DFT results

According to PET-OMat-S (machine-learned potential), As2LaNiTi (I-4m2, no. 119) has a lowest optical phonon at the zone centre (negative if imaginary) of 73.82 cm⁻¹.

According to r2SCAN, Cd2Hg2MgS6Zn (Cm, no. 8) (remark: without LO-TO splitting) has a highest zone-center phonon frequency of 354 cm⁻¹.

At the PBEsol level, BrCd2Cl5Li2 (P1, no. 1) (remark: without LO-TO splitting) shows a highest zone-center phonon frequency of 284 cm⁻¹.

At the PET-MAD-S 1.6 (machine-learned potential) level, β-Sn shows a volume of 27.6 Å³ per atom. Measurements on it find a volume of 27.06 Å³/atom (298 K, diffraction).

At the WC level, O3W (P-421m, no. 113) ((001) in-plane biaxial strain of -1.5%) shows a volume of 13.9 Å³ per atom. Experiment gives unstrained O3W (P21/c) a volume of 13.22 Å³/atom (diffraction).

At the PET-MAD-S 1.6 (machine-learned potential) level, Ca5Se4Te (Immm, no. 71) (at 1.5 GPa) shows a volume of 26.7 Å³ per atom.

According to B3LYP, MgO2Zn (P4/mmm, no. 123) (+3% axial strain along [110] at fixed cross-section) has a calculated smallest direct gap of 4.732 eV. Experiment gives MgO2Zn (alloy, P63mc) a band gap of 4.5 eV (film).

According to PET-OMat-S (machine-learned potential), As2CaCu2Sr (P-3m1, no. 164) has a formation energy of -0.80 eV per atom.

At the HSE06 level, K2NiF4-type Ca2O4Si (I4/mmm, no. 139) (strained +3% in shear between [001] and [100]) shows a mean distance to the nearest neighbour of 1.941 Å, a shortest distance from Si to its first shell of neighbours of 1.783 Å and a longest distance from Si to its first shell of neighbours of 1.801 Å.

According to HSE03, Cu3Rh2 (R-3m, no. 166) ((0001) in-plane biaxial strain of +0.5%) has a volume of 12.9 Å³ per atom.

At the SevenNet-l3i5 (machine-learned potential) level, Ti4C2GeSn (P-6m2) shows a lowest optical phonon at the zone centre (negative if imaginary) of 66.36 cm⁻¹.

According to HSE06, AlC2Nb2 (Immm, no. 71) has a lowest optical phonon at the zone centre (negative if imaginary) of 177.6 cm⁻¹.